Calculated properties

[HSE06] B4AsP3 (I-42m): calculated Eg^dir = 2.06 eV
[r²SCAN+rVV10] orthorhombic CdP₂H₆I₂ (Imma): calculated Eg^dir = 3.00 eV
[HSE06] rhombohedral CeNH (R-3m): calculated Eg^dir = 2.33 eV
[r²SCAN+rVV10] hexagonal AlInO₃ (P6₃/mmc): calculated Eg^dir = 3.36 eV
[HSE06] rhombohedral PbGeB₂O₆ (R-3): calculated Eg^dir = 6.03 eV
[r²SCAN+rVV10] orthorhombic VScO₄ (Cmcm): calculated Eg^dir = 3.46 eV [observed: VScO4 (I41/amd): optical gap 3.49 eV (77 K, lowest band of the luminescence excitation spectrum)]
[optB86b-vdW] orthorhombic TiTeSe₄ (Cmc2₁): calculated Eg^dir = 0.15 eV
[HSE06] tetragonal BeCuSeI (P-4m2): calculated Eg^dir = 2.53 eV
[r²SCAN+rVV10] HgF2 (P-3m1): calculated Eg^dir = 1.43 eV
[HSE06] delafossite CuAlO2 (R-3m): calculated Eg^dir = 3.97 eV
[HSE06] TlGaF6 (Pmmm): calculated Eg^dir = 3.67 eV
[HSE06] rhombohedral Au₃K₃As₂ (R-3m): calculated Eg^dir = 1.39 eV